First-principles data

formula	experiment	method	minimum vertical QP gap in eigenvalue-only self-consistent GW with fixed W (evGW0) [eV]
oldhamite (calcium sulfide)	smallest direct gap 5.34 eV	evGW0 from PBE	5.47